Ag₃AuIn₈ (P422) by PET-OMat-S (machine-learned potential) => volume 23.4 Å³ per atom
(010)-oriented ScIrO₄ surface (P2₁/c), slab thickness = 7.6 Å by HISS+SOC (remark: doubtful) => calculated band gap 1.35 eV
Hf₂TiSiO₈ (I4̄m2), scandium on the titanium site, 1 in every 4 substituted by AM05 (remark: doubtful) => net spin moment of the cell 0.002 μB, largest spin moment on one atom 0.000 μB
A15 Cr₃Rh, yttrium on the chromium site, 1 in every 24 substituted by r2SCAN meta-GGA (remark: doubtful) => density of states within about 0.4 eV of the Fermi level 0.927 states/eV per atom, spin polarisation near the Fermi level 3.57 %, net spin moment of the cell 4.809 μB, largest spin moment on one atom 3.031 μB
Sn₅Se₅S (C2/m) by DFT (PBEsol) => volume 26.2 Å³ per atom
Rb₅Hg₁₉ (I4/m), neutral vacant rubidium site (17-fold site), 24-atom simulation cell by v2-sregTM => density of states within about 0.4 eV of the Fermi level 0.343 states/eV per atom
(110)-oriented Mg₅Pd₄Sn surface (P4/mmm), slab thickness = 6.6 Å by HSE06 hybrid DFT => density of states within about 0.2 eV of the Fermi level 0.368 states/eV per atom
ZnSnBi₂ (I4̄2d), scandium on the tin site, 1 in every 8 substituted by r2SCAN meta-GGA => lattice constant a 6.488 Å, lattice constant c 13.15 Å, mean distance from the doped site to its 4 nearest neighbours 2.895 Å, change in volume per atom -0.337 %
Zn₂SnSiN₄ (I4̄), neutral tin-on-zinc antisite (site 1 of 2), 40-atom supercell, referenced to the pure elements by BLYP+D3 (remark: doubtful: it includes the strain energy of another functional's geometry) => defect formation energy 4.83 eV
HfIrGe (Pnma) by HSE06 hybrid DFT => density of states within about 0.4 eV of the Fermi level 0.432 states/eV per atom
monocalcium aluminate (P2₁/m), sodium on the calcium site, 1 in every 4 substituted by r2SCAN meta-GGA => substitution energy 5.13 eV
(100)-oriented LiBaGaP₂ surface (C2/m), slab thickness = 16.2 Å by HSE06 hybrid DFT => mean distance to the nearest neighbour 2.545 Å, distance between the film's outermost nuclei 14.74 Å, shortest distance between two atoms 2.262 Å
YAgSeTe (Cmm2), neutral vacant yttrium site (next to 4 Se and 2 Te), 32-atom simulation cell by r²SCAN+D3(BJ)-ATM => calculated widest gap near the Fermi level 0.722 eV, calculated gap between filled and empty levels 0.000 eV
Mn₃B₄ (Immm) by DFT (PBEsol) => lattice constant a 2.917 Å, lattice constant b 2.933 Å, lattice constant c 12.62 Å, density 6.397 g/cm³, mean distance to the nearest neighbour 1.904 Å, shortest distance between two atoms 1.702 Å [expt.: a = 2.96, b = 3.032, c = 12.86 Å (diffraction, on the paper's own axes), density = 5.98 g/cm³ (orthorhombic, theoretical density)]
TiMo₇ (P4/mmm), vanadium on the molybdenum site (site 2 of 4), 1 in every 28 substituted by DFT (PBEsol) => density of states within about 0.4 eV of the Fermi level 0.577 states/eV per atom
Mg3Y3Cu2Ga (P-62m) by DFT-LDA (remark: doubtful: it includes the strain energy of another functional's geometry) => energy of formation -0.25 eV per atom
PdCuAl₂ (Fm3̄m), cobalt on the palladium site, 1 in every 8 substituted by MACE-MPA-0 (machine-learned potential) => substitution energy 0.70 eV
Ta4Al3 (P6/mmm), neutral Ta vacancy (15-fold site), 28-atom cell by r2SCAN meta-GGA => density of states within about 0.4 eV of the Fermi level 0.648 states/eV per atom
SbBO3, Ti substituting for Sb in a sheet, 1 in 6 by HSE06 hybrid DFT (remark: doubtful) => ionization potential 5.21 eV
CaPdBi, (110) film, about 7 Å thick, with La for the outermost Ca by DFT (PBEsol) => density of states within about 0.2 eV of the Fermi level 0.701 states/eV per atom
Al₃B₅N₅P₃ (Cm) by mTASK => hole mass (harmonic mean over directions) 0.427 m_e
In3SbSe2 (I4/mmm) by DFT-LDA (remark: doubtful) => density of states within about 0.4 eV of the Fermi level 0.301 states/eV per atom
SrYAgSSe₂ (Cmcm) by DFT (PBEsol) => hole mass (harmonic mean over directions) 0.370 m_e, shear modulus (Hill average) 30.34 GPa, Young's modulus (Hill average) 77.05 GPa, Poisson's ratio (Hill average) 0.270, longitudinal speed of sound in a polycrystal 4.154 km/s, transverse speed of sound in a polycrystal 2.333 km/s
(100)-oriented Na₃Tl₂Br₅ surface (C2/m), slab thickness = 12.6 Å by HSE06 hybrid DFT => ionization potential 6.87 eV
La₂PbI₂ (P3̄m1), isolated sheet, 1 monolayer by HISS+SOC => ionization potential 4.32 eV
Ca₂PtO₄ (Pbam) by HISS+SOC => mean electron mass 0.89 electron masses
Fr₂PdH₆ (Fm3̄m), neutral vacant hydrogen site, 36-atom simulation cell by r²SCAN+D3(BJ) (remark: doubtful: differences from other cells or methods may come from unequal k-meshes, smearings or other settings) => largest spin moment on one atom 0.189 μB
Na₃AgAl₂B₂S₈ (C2) by HSE06 hybrid DFT => median energy of the optical transitions 7.619 eV
KSbO3-type potassium bismuthate, neutral vacant oxygen site (2-fold site), 60-atom simulation cell by optB88-vdW => calculated widest gap near the Fermi level 0.226 eV, calculated gap between filled and empty levels 0.000 eV [expt.: undoped KBiO3 (phase not stated): band gap = 2.04 eV]
Fe₉Al₈In₄ (P1) by HSE06 hybrid DFT => calculated band gap 0.00 eV
La₅Ag₄Cu (P4/mmm) by PET-MAD-S 1.6 (machine-learned potential) => elastic constant C44 14.11 GPa, Poisson's ratio (Hill average) 0.424, longitudinal speed of sound in a polycrystal 2.948 km/s, transverse speed of sound in a polycrystal 1.071 km/s, elastic Debye temperature 121.5 K
CaCu₂Ge (P6₃/mmc), neutral copper self-interstitial, 32-atom supercell, referenced to the pure elements by PET-OMat-S (machine-learned potential) => defect formation energy 0.27 eV